DFT results

CoIr (R3̄m, no. 166)
functional: SevenNet-l3i5 (machine-learned potential)
remark: not the ground state
volume: 12.7 Å³/atom

ε-InSe (P-6m2)
functional: optB88-vdW
energy of formation: -0.52 eV/atom
experiment: InSe (R3m): formation enthalpy = -118 kJ/mol, or -0.611 eV per atom (at 298 K)

HfSiO4 (Cmmm), (010) surface, 13.1 Å film
functional: MS2
ionization energy: 7.38 eV

MoW₂Si₆ (Immm, no. 71)
functional: PBE
volume: 13.6 Å³/atom

PbCdSTe (R3m, no. 160), point defect Bi_Pb, 1 of 7 replaced
functional: optB88-vdW
remark: doubtful
substitution energy: 0.58 eV

SnInNb₆ (Pm3̄, no. 200), neutral point defect In_Sn, 32-atom supercell, referenced to the pure elements
functional: RPBE
remark: doubtful: it includes the strain energy of another functional's geometry
defect formation energy: 0.75 eV

Nb₂O₅ (niobia) (Pmmn, no. 59), (0 1 0)-oriented surface, 6.5 Å slab
functional: r²SCAN
mean distance to the nearest neighbour: 1.866 Å
distance between the film's outermost nuclei: 4.598 Å
shortest distance between two atoms: 1.810 Å

ordered Ge₀.₅Sn₀.₅O (Cm, no. 8)
functional: PBEsol
bulk modulus: 49 GPa

SnTi₃Mg₂O₁₀ (Cm, no. 8)
functional: PBE
remark: doubtful: it includes the strain energy of another functional's geometry
energy of mixing from MgTi2O5 and MgSn2O5 in the Cmcm structure: 21.41 meV/atom

HgCd₂Cl₆, neutral point defect V_Cd in a sheet, 27 atoms per supercell
functional: LDA
net spin moment of the cell: 1.982 μB
largest spin moment on one atom: 0.145 μB

Si₄C₃Ge (Amm2, no. 38), neutral point defect V_Si (next to 4 C), 48 atoms per supercell
functional: LDA
density of states within about 0.4 eV of the Fermi level: 0.181 states/eV per atom

(0 0 1) ordered Si₀.₅Ge₀.₅ surface (Pmma, no. 51), 11.2 Å layer with hydrogen surface passivation
functional: vdW-DF2
calculated band gap: 1.37 eV
experiment: Si0.5Ge0.5 (alloy, amorphous): optical gap = 1.43 eV (film, hydrogenated a-Si,Ge:H, about 50 at.% Ge, magnetron sputtered, Tauc plot)

Nb₃Cl₈ (triniobium octachloride) (P3̄m1, no. 164), freestanding sheet, 3L
functional: PBE+D3(BJ)
mean distance to the nearest neighbour: 2.473 Å
height between the outermost atoms: 15.74 Å
mean spacing of the layers: 6.131 Å

(0 1 0) Sn₈CuAu surface (C222, no. 21), 5.9 Å slab
functional: PBE
remark: doubtful
density of states within about 0.2 eV of the Fermi level: 0.440 states/eV per atom

GaN (gallium(III) nitride), (112̄0)-oriented surface, 11.1 Å slab
functional: PBEsol
ionization energy: 5.94 eV
experiment: GaN (P63mc): ionisation energy = 7.5 eV (p-type; sum of electron affinity and band gap)

Si₂N₂O (disilicon dinitride oxide) (Cmc2₁, no. 36), neutral point defect Hᵢ, 40 atoms per supercell
functional: rev-vdW-DF2
net spin moment of the cell: 1 μB
largest spin moment on one atom: 0.356 μB

Mo2S3Te (Cm), sheet, 2 layers
functional: r²SCAN+D3(BJ)
mean distance to the nearest neighbour: 2.450 Å
height between the outermost atoms: 10.06 Å
mean spacing of the layers: 6.578 Å

ordered SnSe₀.₂₅S₀.₇₅ (Pm, no. 6), freestanding sheet, 2L
functional: rev-vdW-DF2
mean electron mass: 0.18 m_e

Sr2ZrTiO6 (I4/m)
functional: PBE
calculated band gap: 2.74 eV

R8 Ge (R-3), (11-20) surface, 12.3 Å film, hydrogen-capped
functional: PBEsol
ionization energy: 4.26 eV

Al₄In₃PAs₆ (Cm, no. 8)
functional: PBE
volume: 25.5 Å³/atom

In2AsSb (P3m1), neutral In-on-As antisite, 36-atom cell, from the pure elements
functional: SevenNet-0 (machine-learned potential)
defect formation energy: 1.01 eV

Al2Ga2MgZnO8 (Imm2)
functional: r²SCAN+rVV10
remark: doubtful
hole mass (harmonic mean over directions): 2.218 m_e

MgCo2S4 (Fd-3m), neutral Co vacancy, 28-atom cell
functional: LDA
calculated gap between filled and empty levels: 0.000 eV

2H-tin(IV) sulfide (P3̄m1, no. 164), freestanding sheet, 3L
functional: PBE+D3(BJ)
mean distance to the nearest neighbour: 2.580 Å
height between the outermost atoms: 14.62 Å
mean spacing of the layers: 5.829 Å

TiTaRu2 (Fm-3m), (110) surface, 8.8 Å film
functional: r²SCAN+rVV10
work function: 4.72 eV

W (tungsten), (1 1 1)-oriented surface, 3.6 Å slab
functional: PBEsol
work function: 4.32 eV
experiment: work function = 4.39 eV (single crystal, (111) face, Smith data set)

ordered PtS₀.₄Se₁.₆ (P3̄m1, no. 164), neutral point defect Pt_Se (site 2 of 4), 45-atom supercell, referenced to the pure elements
functional: PET-MAD-S 1.6 (machine-learned potential)
remark: doubtful: it includes the strain energy of another functional's geometry
defect formation energy: 1.24 eV

Sc2AlIn2GaN6 (C2)
functional: r²SCAN+rVV10
remark: doubtful: it includes the strain energy of another functional's geometry
energy of mixing from Sc2AlIn3N6 and Sc2AlGa3N6 in the C2/m structure: 20.06 meV/atom

(112̄0) ordered CuGa₀.₅Al₀.₅O₂ surface (P3̄m1, no. 164), 7.3 Å slab
functional: HSE06
ionization energy: 5.55 eV

(1 0 0) In₃P₂As surface (Imm2, no. 44), 4.2 Å slab
functional: PBE0
ionization energy: 6.08 eV

ordered W₀.₅Mo₀.₅S₁.₅Te₀.₅ (P3m1, no. 156), point defect Sb_Te, 1 of 4 replaced
functional: vdW-DF
remark: doubtful: the moment doesn't fit the electron count, so bands are partly filled on this k-mesh
net spin moment of the cell: 0.616 μB
largest spin moment on one atom: 0.097 μB